PBEsol predicts that a (11-20) slab of Al1 As2 In2 Sb1 (space group P3m1) (6.5 Å film) has a specific surface energy of 0.52 J/m^2.
r²SCAN+rVV10 gives a (1 0 0) slab of FeB-type HfSi (space group Pnma) (10.3 Å film) (remark: doubtful: it includes the strain energy of another functional's geometry) a specific surface energy of 2.81 J/m^2.
LDA gives the point defect Pd$_{\mathrm{Ag}}$ in Ag2 Ga1 Li1 (space group Fm-3m) (1 in 16) an average DOS within approximately ±0.4 eV of the Fermi level of 0.272 states/eV per atom.
Experiment gives Zr3N4 (phase not stated) a band gap of 2.2 eV (approximate value). r2SCAN predicts that spinel Zr$_{3}$N$_{4}$ has a calculated largest energy gap near the Fermi level of 0.966 eV and a calculated E$_{gap}$ (HOMO-LUMO) of 0.966 eV.
LDA predicts that Br3 Cr1 (space group R-3) (remark: doubtful) has an electron band mass of 1.98 m_0.
PBEsol gives a (11-20) slab of Co1 Ge2 Ir1 Mn2 (space group P-6m2) (6.2 Å film) a magnetization M of 1.20 μB/atom.
Experimentally, bulk AgCuS (room-temperature orthorhombic (beta), Cmc21) has a band gap of 0.9 eV (optical diffuse reflectance). HSE06 predicts that the (010) surface of AgCuS (space group Cmcm) (10.1 Å film) has a calculated bandgap energy of 1.30 eV.
HSE06 gives Sb2STe2 (space group C2/m) a calculated bandgap energy of 0.38 eV.
PBEsol gives a (11-20) slab of Al2 Ga3 P5 (space group R3m) (7.7 Å film) a specific surface energy of 0.91 J/m^2.
PBE+D3(BJ) predicts that Cd6 Hg1 Se8 Zn1 (space group P1) (remark: doubtful: it includes the strain energy of another functional's geometry) has an excess enthalpy over a mechanical mixture of Pc Cd$_{3}$ZnSe$_{4}$ and Pc Cd$_{3}$HgSe$_{4}$ of -0.944 meV atom⁻¹.
PBEsol gives Bi1 Br3 Ga1 La2 (space group P4/mmm) an enthalpy of formation of -1.06 eV atom⁻¹.
PBEsol predicts that Al2 Ga1 P3 (space group C222) has a calculated largest energy gap near the Fermi level of 1.456 eV and a calculated E$_{gap}$ (HOMO-LUMO) of 1.456 eV.
r2SCAN predicts that Cd1 In4 Mg1 S8 (space group F-43m) has a cell length a of 10.86 Å.
As measured, bulk Sb2 Te3 (R-3m) has a band gap of 0.3 eV (300 K). PBE0@PBE predicts that a free-standing 2D crystal of Sb2 Te3 (space group Pnma) (1 layer) (remark: doubtful) has a calculated bandgap energy of 1.84 eV.
PET-MAD-S 1.6 (machine-learned potential) gives Al1 As2 In2 P1 (space group Pm) a bulk elastic modulus of 63 GPa.
PBEsol predicts that a neutral As-on-Ga antisite in CuAu-ordered GaAlAs2 (space group P-4m2) (64-atom cell, from the pure elements) (remark: doubtful: it includes the strain energy of another functional's geometry) has a formation energy of 2.11 eV.